DFT results

high quartz (silica), ε_biax = -2% in the (0001) plane / PBE / calculated E_g (direct) 6.304 eV [expt.: unstrained SiO2 (P42/mnm): optical gap 8.75 eV (single crystal, 290 K, optical absorption threshold)]
K2NaCl3 [P-3m1] / PBEsol / volume per atom 27.4 Å3/atom
bcc lanthanum, under 2 GPa pressure / r²SCAN / lattice parameter a 4.157 angstrom / crystallographic density D_x 6.421 g/cm3 / ⟨d_NN⟩ 3.600 angstrom / shortest center-to-vertex distance in the La coordination polyhedron 3.600 angstrom / d_max from La to its first coordination shell 3.600 angstrom / relative volume change -6.811 % [expt.: La (bcc, Im-3m) at ambient pressure: density 5.97 g/cm³; La (γ, bcc, Im-3m) at ambient pressure: a = 4.26 Å (above 865 C)]
Al2GaIn3Se6, 2D slab, both in-plane lattice constants changed by +1.5% / PBE0@PBE (remark: doubtful) / E_vac − E_CBM 3.83 eV
10H-ZnS [P63mc], -0.5% uniaxial strain along [11-20] / PBE0@PBE / calculated E_g (direct) 4.080 eV [expt.: unstrained ZnS (β, F-43m): band gap 3.6 eV (0 K)]
gamma-FeHO2 [#63], under 2.5 GPa pressure / r²SCAN (remark: not the ground state) / maximum local spin moment 4.175 μB [expt.: FeHO2 (goethite, Pnma) at ambient pressure: ordered moment 3.8 μB (for Fe)]
anti-Ruddlesden-Popper Ca4OSb2, ε_biax = -3% in the (001) plane / PBE / calculated E_g (direct) 1.123 eV
LiCl [P63mc], +1.5% shear strain between [0001] and [11-20] / LDA / softest optical mode frequency at q = 0 (negative if unstable) 78.02 cm^-1
B2InLiSi2 [#164], under 3 GPa pressure / PBE / lattice parameter a 3.415 angstrom / c-axis length 8.575 angstrom / crystallographic density D_x 3.827 g/cm3 / ⟨d_NN⟩ 2.276 angstrom / average In-site bond length (12 nearest neighbors) 3.211 angstrom
MoS4W, 2D slab / HSE06 / calculated E_g (direct) 2.229 eV
ZrTiSi2 [P21/m], +0.8% biaxial strain in the (001) plane / PBE / N(E) within ~0.2 eV of E_F 0.304 states/eV per atom / elastic strain energy 1.607 meV per atom / half-trace of the in-plane stress tensor (compression negative) 2.080 GPa
Cr4O9Pb [#13] / PBE+U / heat of formation -1.84 eV atom⁻¹
Ba2O6TiZr [#99], uniaxial [100] strain of +1% / rigid-ion Morse (force field) (remark: without LO-TO splitting) / highest Γ-point phonon frequency 869 cm^-1
O8Ti3Zr [#8], ε_biax = +1.6% in the (100) plane / GFN1-xTB (tight binding) / calculated E_g (direct) 2.109 eV
Co2NiSi6 [#139], uniaxial [110] strain of -2% / PBE / volume per atom 12.9 Å3/atom
BaO6PbZr2 [#123] / WC / volume per atom 14.5 Å3/atom